DFT results

Mg2BaS3 (space group Immm, No. 71) | diffusion Monte Carlo on cohesion (with LDA's fixed nodes, against r²SCAN) | DMC correction to the cohesive energy -0.06 eV per atom
V3Si2O8 (space group Cmce, No. 64) | r²SCAN | magnetic moment per atom 0.00 μ_B/atom
CaRbPO4 (space group P21/m, No. 11) | r²SCAN | magnetic moment per atom 0.00 μ_B/atom
Sr3K2I8 (space group C2/m, No. 12) | r²SCAN+rVV10 | magnetic moment per atom 0.00 μ_B/atom
Cd3Te2S (space group Imm2), light: lamp, lifetime: 1, gap: HSE06, bands: semilocal | HSE06, with r²SCAN's spin-orbit correction | computed band-gap energy (Eg) in the PV cell 1.27 eV
Cu4O3 (space group I41/amd) | r²SCAN | maximum local moment m_max 0.57 μ_B | μ0M 0.00 T | ferromagnetic stabilization energy relative to the lowest competing magnetic order -30 meV per magnetic atom; vs experiment: ordered moment = 0.46 μB (for Cu, on Cu²⁺, the only magnetic site, by neutron diffraction, on a natural single crystal)
MoWZr (space group Imma, No. 74) | r²SCAN | negative of the reaction energy (−ΔEr) with solid S 3.35 eV per S atom | weight gain in the first step of sulfur uptake 8.6 %
ZrK2Si3O9 (space group P63/m, No. 176) | r²SCAN+rVV10 | bulk modulus K 73 GPa
anti-Ruddlesden-Popper Sr4P2O (space group I4/mmm, No. 139) | r²SCAN | optical dielectric constant calculated with r2SCAN 6.33
rock-salt barium oxide, (100) face | r²SCAN | ionization potential 3.21 eV; vs experiment: BaO (Fm-3m): ionisation energy = 5 eV (photoemission threshold)
Fe3ZrGe2 (space group P63/mmc, No. 194) | r²SCAN | maximum local moment m_max 2.82 μ_B | μ0M 0.00 T | magnitude of the spin polarization at the Fermi level 0.00 % | ferromagnetic stabilization energy relative to the lowest competing magnetic order -51 meV per magnetic atom
PbNi6La12 (space group Im-3, No. 204) | PBEsol+DMFT at 600 K with a fixed double counting, paramagnetic | Eg (DMFT, paramagnetic) 0.0 eV | mass renormalisation factor within DMFT 1.00 | γ per formula unit (DMFT) 63.2 mJ/(mol K²) | largest equal-time local moment ⟨m_z²⟩^(1/2) from dynamical mean-field theory (DMFT) 1.00 μ_B | largest long-lived local moment of the paramagnet along a single axis from dynamical mean-field theory 0.00 μ_B
Ni4YB (space group P6/mmm, No. 191) | r²SCAN | formation energy from the elements -0.46 eV per atom
ZnSr2GeSi2 (space group P63/mmc, No. 194), (10-13) face | r²SCAN | E_surf 0.79 J/m2
SnAlFe4 (space group F-43m, No. 216), double counting: fixed, bands: pbesol, kelvin: 600 | PBEsol+DMFT at 600 K with a fixed double counting, paramagnetic | Eg (DMFT, paramagnetic) 0.0 eV | mass renormalisation factor within DMFT 4.56 | γ per formula unit (DMFT) 170.3 mJ/(mol K²) | largest long-lived local moment of the paramagnet along a single axis from dynamical mean-field theory 1.73 μ_B | largest equal-time local moment ⟨m_z²⟩^(1/2) from dynamical mean-field theory (DMFT) 2.32 μ_B
TcRh3 (space group P63/mmc) | r²SCAN | formation energy from the elements -0.09 eV per atom